Calculated properties

We ran GGA-PBEsol on rock-salt thallous iodide (remark: without LO-TO splitting) and found that its maximum zone-center phonon frequency (no LO-TO splitting) is 55 cm^-1. Measurements on TlI (CsCl type, Pm-3m) find a zone-centre TO phonon of 52 cm⁻¹.

When rock-salt barium sulphide (space group Fm$\bar{3}$m) (+1.5% biaxial strain in the (111) plane) is calculated with GGA-PBE, the reciprocal of the direction-averaged inverse hole effective mass is 0.556 m_e, the E$_{strained}$ − E$_{unstrained}$ is 3.402 meV per atom and the direction-averaged in-plane stress σ$_{ip}$ (positive for tension) is 1.049 GPa.

We ran GGA-PBEsol on NbTiMo$_{2}$ (space group Cmmm) and found that its near-Fermi-level density of states (DOS, window half-width ≈ 0.2 eV) is 1.042 states/eV per atom, its Fermi velocity averaged over the Fermi surface is 3.953 10⁵ m/s, its Voigt–Reuss–Hill shear modulus is 68.44 GPa, its aggregate Young's modulus Y (VRH) is 185.1 GPa, its direction-averaged Drude plasma frequency is 6.721 eV and its orientation-averaged ρλ product is 6.287 10⁻¹⁶ Ω m².

We ran GGA-PBEsol on cubic boron phosphide and found that its bulk modulus is 169 GPa. When it is measured, the bulk modulus is 173 GPa (zinc blende, elastic measurements).

We ran GGA-PBEsol on WTaC (space group R3m) and found that its near-Fermi-level density of states (DOS, window half-width ≈ 0.2 eV) is 0.510 states/eV per atom, its Fermi velocity averaged over the Fermi surface is 5.174 10⁵ m/s, its Voigt–Reuss–Hill shear modulus is 97.43 GPa, its aggregate Young's modulus Y (VRH) is 263.1 GPa, its elastic tensor component C$_{11}$ is 494.3 GPa and its elastic tensor component C$_{12}$ is 156.2 GPa.

When Ca3NSb (space group Pm-3m) (-2% biaxial strain in the (111) plane) is calculated with PBE+D4 (remark: doubtful: the gap is so narrow that the bands may be inverted), the m$_{e}$* is 0.12 m_e.

When InAlP$_{2}$ (space group P3m1) is calculated with PET-OMAD-S (machine-learned potential) (remark: without LO-TO splitting), the maximum zone-center phonon frequency (no LO-TO splitting) is 405 cm^-1.

We ran GGA-PBEsol on rock-salt lithium iodide (remark: without LO-TO splitting) and found that its maximum zone-center phonon frequency (no LO-TO splitting) is 161 cm^-1. In the lab, LiI (Fm-3m) shows a highest zone-centre phonon of 144 cm⁻¹ (film, far-infrared transmission).

When TiTaW$_{2}$ (space group P4/mmm) is calculated with GGA-PBEsol, the average volume per atom is 16.1 Å³/atom.

When IrCuAl (space group F$\bar{4}$3m) is calculated with GGA-PBEsol, the formation energy from the elements is 0.05 eV per atom.

When Pb$_{2}$TeSe (space group P4/mmm) is calculated with PET-OMAD-S (machine-learned potential), the average volume per atom is 31.1 Å³/atom.

When face-centered cubic hafnium is calculated with PET-OMAD-S (machine-learned potential), the Voigt–Reuss–Hill shear modulus is 29.95 GPa, the aggregate Young's modulus Y (VRH) is 82.37 GPa, the elastic tensor component C$_{11}$ is 124.7 GPa, the elastic tensor component C$_{12}$ is 102.7 GPa, the elastic tensor component C$_{44}$ is 56.91 GPa and the ν (Hill average) is 0.375. When Hf (P63/mmc) is measured, the shear modulus is 56 GPa (293 K) and the Poisson's ratio is 0.26 (293 K). When Hf (hcp, P63/mmc) is measured, the Young's modulus is 138 GPa (294 K).

When platinum is calculated with optB88-vdW, the near-Fermi-level density of states (DOS, window half-width ≈ 0.4 eV) is 1.566 states/eV per atom.

When D022 tantalum trialuminide is calculated with GGA-PBEsol, the elastic tensor component C$_{33}$ is 290.6 GPa, the elastic tensor component C$_{44}$ is 109.8 GPa, the ν (Hill average) is 0.189, the longitudinal sound speed in the polycrystalline material is 6.397 km s⁻¹, the shear sound speed (polycrystalline) is 3.962 km s⁻¹ and the Debye temperature (elastic) is 520.6 K.

We ran optB88-vdW on D022 niobium trialuminide (-1% uniaxial strain along [110]) and found that its near-Fermi-level density of states (DOS, window half-width ≈ 0.2 eV) is 0.126 states/eV per atom.

When cadmium telluride (-0.5% biaxial strain in the (001) plane) is calculated with PET-MAD-S 1.6+D3(BJ) (machine-learned potential), the E$_{strained}$ − E$_{unstrained}$ is 0.166 meV per atom and the direction-averaged in-plane stress σ$_{ip}$ (positive for tension) is -0.139 GPa.